VOF₂ [Imm2], two-dimensional crystal, 3L by r²SCAN -> highest spin moment of any atom 1.066 μB
Rb₅NaO₂Te [P4/mmm], neutral Rb vacancy (12-fold site), 36-site supercell by DD-RSH-CAM -> highest spin moment of any atom 0.526 μB
HoAu₂ [I4/mmm] by HSE06 -> highest spin moment of any atom 4.038 μB [measured: ordered moment 6.4 μB (for Ho, neutron powder diffraction)]
MgMn2Cl6 [C2/m] by BEEF-vdW (remark: not the ground state) -> highest spin moment of any atom 4.486 μB
(1 0 1) IrCo₄Al₅ surface [P4/mmm], 11.2 Å slab by r²SCAN -> highest spin moment of any atom 1.866 μB, density of states within about 0.2 eV of the Fermi energy 0.335 states/eV per atom, spin polarization near the Fermi level 22.35 %
(112̄0) UV₂O₆ surface [P3̄1m], 4.9 Å slab by GGA-PBEsol -> highest spin moment of any atom 0.389 μB
Ti3VO8 [Immm] by HSE06 -> highest spin moment of any atom 0.983 μB
orthorhombic GdAlO₃, Cd-on-Al substitution, Cd doping level: 12.5% by GGA-PBEsol -> highest spin moment of any atom 6.866 μB
Mg₁₄MnGa [P6̄m2] by HSE12 -> highest spin moment of any atom 4.701 μB
Sc₁₂FeAl₃ [P4/mmm], neutral Fe-on-Sc antisite defect (site 2 of 5), 32-site supercell by r²SCAN -> highest spin moment of any atom 3.156 μB
MgLa₂FeO₆ [R3̄] by r²SCAN -> highest spin moment of any atom 3.377 μB
CsNaPH [P3m1], Mg-on-Na substitution, 1 in every 9 substituted by DD-r2SCANH (remark: doubtful: the result may have an error that comes from the set-up or the analysis) -> highest spin moment of any atom 0.051 μB
LaCu2F6 [C2/m], (110) surface, 14.7 Å film by HSE06 -> highest spin moment of any atom 0.519 μB
VSe₂ [R3m], two-dimensional crystal, layer number N = 1 by HSE06+D3 -> highest spin moment of any atom 1.257 μB
Co2P2O7 [C2/m], (110) surface, 10.0 Å film by HSE12 -> highest spin moment of any atom 2.753 μB
AgCuO2 [P63/mmc], neutral H interstitial, 32-atom cell by r²SCAN -> highest spin moment of any atom 0.984 μB
WTi₂O₆ [P3̄1m] by HSEsol -> highest spin moment of any atom 0.743 μB
MgVO₃ [Cmcm] by PBEsol+SOC -> highest spin moment of any atom 0.987 μB, maximum magnitude of the site-projected orbital moment 0.013 μB
CrGeO4 [I41md], (110) surface, 4.4 Å film by r²SCAN -> highest spin moment of any atom 1.703 μB
(1 0 1) V₄Fe₅Al surface [P4/mmm], 11.1 Å slab by r2SCAN+rVV10 (remark: doubtful) -> highest spin moment of any atom 2.960 μB
BaOsF₆ [R3̄] by HSE06 -> highest spin moment of any atom 1.256 μB
Li₂FeCoO₄ [Imm2] by GGA-PBEsol -> highest spin moment of any atom 0.920 μB
V2OF4 [P-1] by LDA -> highest spin moment of any atom 1.894 μB
CoNi₁₃Ge₂ [P6̄m2] by HSE06 -> highest spin moment of any atom 2.189 μB